Computed values

TaW5Nb (Fmm2) by r²SCAN -> volume 16.4 Å^3/atom
SrPbO3 (R-3c) by r²SCAN -> volume 14.8 Å^3/atom [experiment: SrPbO3 (Pnma): volume = 14.54 Å³/atom (diffraction)]
Ca2LaNbO6 (C2/m) by MACE-MPA-0 (machine-learned potential) -> volume 14.7 Å^3/atom
Ti4PdCu (P4/mmm) by EAM (force field) (remark: doubtful: it relaxed to a cell whose proportions differ from the given one's by over 8%) -> volume 16.4 Å^3/atom